r²SCAN+rVV10 predicts that Rb$_4$OF$_2$ (space group Pbam, no. 55) has a mean atomic volume of 23.7 Å³/atom.
r²SCAN+U gives Li3MnSb4O12 (space group P1) a mean atomic volume of 11.0 Å³/atom.
DFT-r2SCAN gives ZrCr$_6$Ge$_6$ (space group Amm2, no. 38) a mean atomic volume of 15.1 Å³/atom.
DFT-r2SCAN gives CaB$_3$O$_4$(OH)$_3$ (space group P2$_1$/c, no. 14) a mean atomic volume of 8.7 Å³/atom. In the lab, it shows a volume of 8.75 Å³/atom (diffraction).
r²SCAN+U+rVV10 predicts that Rb$_3$MoO$_4$ (space group Pmn2$_1$, no. 31) has a mean atomic volume of 21.0 Å³/atom.
DFT-r2SCAN predicts that Sr$_5$Cu$_2$In (space group I4/mcm, no. 140) has a mean atomic volume of 34.9 Å³/atom.
r²SCAN+rVV10 gives Sr$_3$PbBr$_6$Cl$_2$ (space group C2/m, no. 12) a mean atomic volume of 35.3 Å³/atom.
r²SCAN+rVV10 gives Cs$_3$Ce$_3$PaSe$_8$ (space group R$\bar{3}$m, no. 166) a mean atomic volume of 36.8 Å³/atom.
DFT-r2SCAN gives Cs$_4$Pa$_3$O$_{10}$ (space group I4/mmm, no. 139) a mean atomic volume of 19.0 Å³/atom.
r²SCAN+U predicts that Ag$_2$Cu$_3$F$_{10}$ (space group P1, no. 1) has a mean atomic volume of 12.8 Å³/atom.
r²SCAN+U predicts that Cs$_9$Fe$_2$O$_8$ (space group C2/c, no. 15) has a mean atomic volume of 25.5 Å³/atom.
DFT-r2SCAN predicts that Ti$_2$V$_3$Fe (space group R$\bar{3}$m, no. 166) has a mean atomic volume of 14.0 Å³/atom.
r²SCAN+rVV10 predicts that Au(AsF6)F (space group P21/c) has a mean atomic volume of 14.4 Å³/atom.
DFT-r2SCAN gives Sr$_2$Ag$_3$AlGe$_4$ (space group P$\bar{4}$m2, no. 115) a mean atomic volume of 21.4 Å³/atom.
DFT-r2SCAN predicts that BaSrSiO$_4$ (space group P2$_1$2$_1$2$_1$, no. 19) has a mean atomic volume of 14.8 Å³/atom.
DFT-r2SCAN gives CrAu5 (space group Cmmm) a mean atomic volume of 17.2 Å³/atom.
r²SCAN+rVV10 gives NbWSe$_4$ (space group P$\bar{6}$m2, no. 187) a mean atomic volume of 21.5 Å³/atom.
r²SCAN+rVV10 gives Na$_2$Ru(OH)$_6$ (space group P$\bar{3}$, no. 147) a mean atomic volume of 8.8 Å³/atom.
r²SCAN+rVV10 gives C$_7$H$_8$BrCuNO (space group P$\bar{1}$, no. 2) a mean atomic volume of 10.2 Å³/atom. When C7H8BrCuNO (P-1) is measured, the volume is 10.66 Å³/atom (150 K, diffraction).
r²SCAN+rVV10 predicts that C2H4K2N2O5 (space group P21/c) has a mean atomic volume of 11.4 Å³/atom. In experiments on it, the volume is 11.82 Å³/atom (150 K, diffraction).
r²SCAN+rVV10 gives C$_9$H$_{11}$O$_3$N (space group P1, no. 1) a mean atomic volume of 8.9 Å³/atom. Experimentally, C9H11O3N (P1) has a volume of 9.32 Å³/atom (173 K, diffraction).
DFT-r2SCAN predicts that Ti$_3$NbGa$_2$N$_2$ (space group P3m1, no. 156) has a mean atomic volume of 13.2 Å³/atom.
DFT-r2SCAN predicts that Ta$_2$PtAl (space group P4mm, no. 99) has a mean atomic volume of 16.3 Å³/atom.
DFT-r2SCAN gives CaPd$_6$In$_5$ (space group Cmmm, no. 65) a mean atomic volume of 18.0 Å³/atom.
DFT-r2SCAN predicts that HfIr$_2$Au (space group P4/mmm, no. 123) has a mean atomic volume of 16.0 Å³/atom.
DFT-r2SCAN gives CaFe5As3 (space group P21/m) a mean atomic volume of 15.2 Å³/atom. Experimentally, it has a volume of 14.78 Å³/atom (293 K, diffraction).
DFT-r2SCAN predicts that Ca3ScAu4 (space group P4/mmm) has a mean atomic volume of 22.3 Å³/atom.
DFT-r2SCAN predicts that Sr$_5$AgAu$_2$ (space group I4/mcm, no. 140) has a mean atomic volume of 34.4 Å³/atom.
DFT-r2SCAN predicts that Gd$_2$TiO$_5$ (space group P2$_1$/c, no. 14) has a mean atomic volume of 14.4 Å³/atom.
DFT-r2SCAN gives Pt5As2 (space group C2/c) a mean atomic volume of 16.5 Å³/atom.
r²SCAN+rVV10 predicts that Ga2Te2S (space group Imm2) has a mean atomic volume of 28.3 Å³/atom.
DFT-r2SCAN predicts that FeRuPt$_6$ (space group C2/m, no. 12) has a mean atomic volume of 14.8 Å³/atom.